DFT results

crystal	system	method	result	experimental value
9R-zinc sulphide	-	MACE-MPA-0 (machine-learned potential)	Hill-averaged shear modulus GH 30.80 GPa; polycrystalline Young's modulus (Hill) 80.46 GPa; elastic modulus C11 115.1 GPa; elastic modulus C12 54.63 GPa; elastic modulus C13 38.14 GPa; elastic modulus C33 130.8 GPa	ZnS (F-43m): shear modulus = 30.9 GPa (isotropic average of measured elastic constants), Young's modulus = 73.8 GPa (multispectral grade, hot isostatically pressed)
greenockite (cadmium sulphide)	-0.8% biaxial strain parallel to (0001)	PBE	ΔE vs. the undeformed cell 1.200 meV per atom; average of the two in-plane principal stresses (tension taken as positive) -0.740 GPa	-